DFT results

crystal, space group, measured, theory, remark, result
D022 VAl3, -, -, PET-OMAD-S (machine-learned potential), -, bulk modulus B0 115 GPa
rock salt MgS, "Fm-3m, No. 225", -, r2SCANh, -, computed Eg (direct) 5.318 eV
hcp Sc, -, -, WC, -, DOS within ~0.2 eV of EF 1.915 states/eV per atom; mean magnitude of the group velocity on the Fermi surface 2.478 10⁵ m/s
hcp La, P63/mmc, La (Fm-3m): volume 37.13 Å³/atom (diffraction), GGA-PBEsol, -, V/N 34.5 Å³ per atom
ZnCS3, R-3c, -, GGA-PBEsol, -, CBM effective mass 0.38 m_e
AlZrC2, R-3m, -, GGA-PBEsol, without LO-TO splitting, highest-frequency Γ mode without LO–TO splitting 631 cm-1
CsCl-type MgPd, -, volume 15.19 Å³/atom (diffraction), EAM (force field), -, V/N 17.9 Å³ per atom
YPd2Sn, "Fm-3m, No. 225", -, GGA-PBEsol, -, formation enthalpy -0.90 eV atom⁻¹